Calculated properties

trigonal KSnC₃Sb (No. 164) | r²SCAN+rVV10 | volumetric mass density: 4.25 g cm⁻³ | energy relative to the most stable decomposition products: 47 meV/atom | atomization energy per atom: 5.22 eV atom⁻¹ | DOS at the Fermi level: 0.21 per eV per atom
cubic LiNbRhIn (No. 216) | hybrid DFT (HSE06) | calculated energy gap: 1.10 eV
tetragonal BiCoO₃ (No. 99) | DFT (r2SCAN) | volumetric mass density: 8.00 g cm⁻³ | energy relative to the most stable decomposition products: 45 meV/atom | atomization energy per atom: 4.37 eV atom⁻¹
Pb3V2O8 (P21/c) | r²SCAN+rVV10 | pressure derivative of the average refractive index (dn/dP): 19.49 10⁻³ per GPa | largest stress-optical coefficient: 26.4 per TPa | maximum acousto-optic figure of merit M2 for longitudinal waves: 45.67 10⁻¹⁵ s³/kg | max. Brillouin FOM (n⁷p²/ρv): 762.1 10⁻⁹ m² s/kg
cubic BaCa₃Pd (No. 221) | r²SCAN, for the best-conducting or the mean polarisation | Epl of the lowest plasmon mode (best-conducting or average polarization): 4.43 eV
tetragonal CaV₂O₆ (No. 139) | DFT (r2SCAN) (remark: without LO-TO splitting) | highest Γ-point phonon frequency: 1147 cm⁻¹ [experiment: CaV2O6 (C2/m): highest zone-centre phonon 958 cm⁻¹ (powder, Raman spectroscopy)]
WReP (Pnma) | DFT (r2SCAN) | average volume per atom: 14.0 Å3/atom
orthorhombic MgIn₂Te₃ (No. 63) | r²SCAN+rVV10 | total magnetic moment per atom: 0.00 μB/atom
rhombohedral Tl₄V₂O₇ (No. 166) | r²SCAN+rVV10 | electron density-of-states effective mass: 3.93 m₀ | electron effective mass in the lightest direction: 0.84 m₀ | maximum directional electron effective mass: 25.25 m₀ | interband spacing to the next-higher band at the electron band edge: 0.39 eV | density of states effective mass of holes mdh: 0.60 m₀ | hole effective mass in the lightest direction: 0.44 m₀
tetragonal Cd₂AuAlTe₄ (No. 121) | r²SCAN+rVV10 | volumetric mass density: 6.23 g cm⁻³ | energy relative to the most stable decomposition products: 41 meV/atom | atomization energy per atom: 2.93 eV atom⁻¹
monoclinic In₄GeSiS₄ (No. 11) | hybrid DFT (HSE06) | energy relative to the most stable decomposition products: 19 meV/atom
tetragonal InPS₄ (No. 82) | rev-vdW-DF2 | average volume per atom: 24.2 Å3/atom [experiment: volume 23.87 Å³/atom (diffraction)]
L10 TiGa (No. 123) | DFT (PBEsol) | electron-phonon resistivity at 300 K along the direction of highest conductivity: 12.80 μΩ cm | ratio of the largest to the smallest principal resistivity: 2.20 | ρph(77 K) from Ziman's resistivity formula: 2.01 μΩ cm | temperature coefficient of the phonon-limited resistivity at 300 K: 0.38 % per K | Drude relaxation time at 300 K: 12.7 fs | plasma frequency (PBEsol): 4.97 eV
tetragonal SrAg₂As₂ (No. 139) | DFT (PBEsol) | electron-phonon resistivity at 300 K along the direction of highest conductivity: 73.09 μΩ cm | ratio of the largest to the smallest principal resistivity: 1.08 | ρph(77 K) from Ziman's resistivity formula: 16.33 μΩ cm | temperature coefficient of the phonon-limited resistivity at 300 K: 0.34 % per K | Drude relaxation time at 300 K: 4.5 fs | plasma frequency (PBEsol): 3.76 eV
CsLuO2 (R32) | DFT (r2SCAN) | average volume per atom: 22.8 Å3/atom
tetragonal RhTaO₄ (No. 109) | DFT (r2SCAN) | shear modulus: 94 GPa | Young's modulus: 250 GPa
rhombohedral Sr₃AsP (No. 148), gap: own, wavelength: 589, thickness: 500 | r²SCAN with independent particles and optB88-vdW's gap, where absorption reaches 1 per μm (remark: by direct transitions alone, 0.19 eV above the indirect gap) | optical absorption edge taken at α = 1 μm⁻¹: 1.13 eV
LiBiTe2 (I41/amd) | DFT (r2SCAN) | effective mass of electrons: 0.09 m₀
monoclinic CaO₂ (No. 15) | hybrid DFT (HSE06) | total magnetic moment per atom: 0.00 μB/atom
orthorhombic LuNiCd₇ (No. 63) | a learned potential, at 300 K with vibrations, on a structure that the potential relaxed and DFT didn't | MLIP atomic volume at 300 K with phonon contributions: 20.30 Å3/atom
TiNbC2 (P63/mmc) | DFT (PBEsol) | total magnetic moment per atom: 0.00 μB/atom
tetragonal Ta₅Mo₂Re (No. 99) | DFT (r2SCAN) | total magnetic moment per atom: 0.00 μB/atom
tetragonal Ra₂IrH₄ (No. 139) | DFT (PBEsol) | ρ(300 K): 15.9 μΩ cm
monoclinic Sc₂Mo₂C₃ (No. 12) | DFT (r2SCAN) | root mean square Fermi velocity: 4.31 10⁵ m/s
tetragonal BaPtSn₂Bi (No. 107) | DFT-LDA | E_form: -0.67 eV atom⁻¹
tetragonal LiMgTi₄Si₄ (No. 83), ISPIN = 1 | DFT (r2SCAN) | volumetric mass density: 3.61 g cm⁻³ | atomization energy per atom: 4.56 eV atom⁻¹ | DOS at the Fermi level: 0.755 per eV per atom
CsFeO2 (I-42d) | r²SCAN+U | total magnetic moment per atom: 0.00 μB/atom
orthorhombic ordered Zr₀.₂₅Ti₀.₇₅H (No. 65) | DFT (PBEsol) | total magnetic moment per atom: 0.00 μB/atom
orthorhombic Ba(SeH)I (No. 19) | r²SCAN+rVV10 | shear modulus: 13.3 GPa | Young's modulus: 34.4 GPa
ZnMoO4 (Fd-3m) | r²SCAN, averaged at 300 K | avg. mh*: 2.29 m₀
Li2RhPt (P-6m2) | r²SCAN+rVV10 | volumetric mass density: 9.79 g cm⁻³ | energy relative to the most stable decomposition products: 32 meV/atom | atomization energy per atom: 4.15 eV atom⁻¹ | DOS at the Fermi level: 0.47 per eV per atom
monoclinic KI₂O₅F (No. 7) | r²SCAN+rVV10 (remark: without LO-TO splitting) | highest Γ-point phonon frequency: 858 cm⁻¹